optB88-vdW run on intermetallic Ca2Rh3Pt (space group #166), at 5 GPa finished: electronic density of states near the Fermi level (within about 0.2 eV) = 0.777 states/eV per atom
MACE-MPA-0 (machine-learned potential) run on nickel zirconium oxide (NiZrO3) (space group #148) finished: minimum optical phonon frequency ω_min at the Γ point (imaginary modes negative) = 153.7 1/cm
BEEF-vdW run on IrSi (space group P21/c), +2.4% biaxial strain in the (001) plane finished: volume per atom = 14.4 Å³/atom [lab value: unstrained IrSi (Pnma): volume = 13.99 Å³/atom (diffraction)]
DFT-PBEsol run on intermetallic ScRhSnAl4 (space group #123) finished: volume per atom = 17.6 Å³/atom